First-principles data

r2SCAN gives Mg2MnWN4 (space group P2_1/m, No. 11) a volume of 9.5 A^3/atom.

r2SCAN predicts that Ba2HfOS3 (space group Pnma, No. 62) has a crystal density of 4.60 g/cc, a decomposition energy (negative if stable) of 195 meV/atom and a cohesive energy per atom of 5.61 eV/atom.

r2SCAN predicts that W2N3(11-2) surface (space group Cm, No. 8) has a surface energy per unit area of 2.30 J m-2.

r2SCAN predicts that Hf3MoN6 (space group Ia-3, No. 206) has a crystal density of 9.76 g/cc, a decomposition energy (negative if stable) of 84 meV/atom and a cohesive energy per atom of 6.70 eV/atom.

r2SCAN gives Co2TaGe (space group P6_3/mmc, No. 194) a largest atomic magnetic moment of 0.63 μB, a Js of 0.00 T, a magnitude of the spin polarization at the Fermi level of 0.00 % and an energy of the lowest non-ferromagnetic order relative to the ferromagnetic state of -6 meV per magnetic atom.

r2SCAN predicts that MgC2 (space group P42/mnm) has a rigidity modulus of 29 GPa and a Young's modulus E of 78 GPa.

r2SCAN+rVV10 gives Mg2Fe2Se5 (space group C2/m, No. 12) a crystal density of 4.44 g/cc, a decomposition energy (negative if stable) of 118 meV/atom and a cohesive energy per atom of 3.74 eV/atom.

r2SCAN gives LaCu3O6 (space group R-3, No. 148) a formation enthalpy of -1.31 eV/atom.

r2SCAN predicts that YNiSi (space group P-6m2, No. 187) has a magnetic moment of 0.00 Bohr magnetons per atom.

r2SCAN predicts that CuSc3O5 (space group P2_1/m, No. 11) has a computed direct gap Eg^dir of 2.59 eV.

When YbFeO3 (Pnma) is measured, the volume is 11.01 Å³/atom (diffraction). r2SCAN predicts that orthoferrite YbFeO3 (space group Pnma, No. 62) has a volume of 10.9 A^3/atom.

r2SCAN gives NiAu3 (space group P4/nmm, No. 129) an incompressibility of 161 GPa.

r2SCAN+rVV10 predicts that In2Sn2S5 (space group P2_1/m, No. 11) has a crystal density of 4.87 g/cc, a decomposition energy (negative if stable) of 56 meV/atom and a cohesive energy per atom of 3.67 eV/atom.

r2SCAN+rVV10 gives ScPtGe2As5 (space group P3m1, No. 156) a crystal density of 6.30 g/cc, a decomposition energy (negative if stable) of 225 meV/atom, a cohesive energy per atom of 4.11 eV/atom and an electronic density of states at the Fermi level N(EF) of 0.22 per eV per atom.

r2SCAN+U predicts that Li10MnVO7 (space group P3m1) has a crystal density of 2.97 g/cc and a decomposition energy (negative if stable) of 40 meV/atom.

r2SCAN+rVV10 gives AgMn2AlTe4 (space group I-42m, No. 121) a crystal density of 5.14 g/cc, a decomposition energy (negative if stable) of 12 meV/atom and a cohesive energy per atom of 3.45 eV/atom.

r2SCAN predicts that CoMnGaCrN4 (space group P4/nmm, No. 129) (remark: the magnetic order is undecided) has a largest atomic magnetic moment of 2.98 μB, a Js of 0.01 T, a magnitude of the spin polarization at the Fermi level of 12 % and an energy of the lowest non-ferromagnetic order relative to the ferromagnetic state of -36 meV per magnetic atom.

r2SCAN gives V7Tc7Ni3Al4B14 (space group Amm2, No. 38) (without spin polarization) a crystal density of 7.06 g/cc, a cohesive energy per atom of 6.14 eV/atom and an electronic density of states at the Fermi level N(EF) of 0.452 per eV per atom.

r2SCAN+rVV10 gives Li9ZnFe10Se12S8 (space group I-4, No. 82) a formation enthalpy of -0.80 eV/atom.

diffusion Monte Carlo on cohesion (with LDA's fixed nodes) predicts that cristobalite-type BPO4 (space group I-4, No. 82) has a DMC cohesive energy of 5.96 eV/atom.

r2SCAN gives Nb6BiSb(331) surface (space group F4_132, No. 210) a surface energy per unit area of 2.09 J m-2.

HSEsol predicts that Cs2SbBrCl5 (space group I41/amd) has a formation enthalpy of -1.45 eV/atom.

r2SCAN+rVV10 gives ScIrSbTe5 (space group P1, No. 1) a crystal density of 7.19 g/cc, a decomposition energy (negative if stable) of 103 meV/atom and a cohesive energy per atom of 3.92 eV/atom.

r2SCAN predicts that LiCuFe3Se4 (space group P-43m) (remark: the magnetic order is undecided) has a largest atomic magnetic moment of 3.29 μB and a Js of 0.24 T.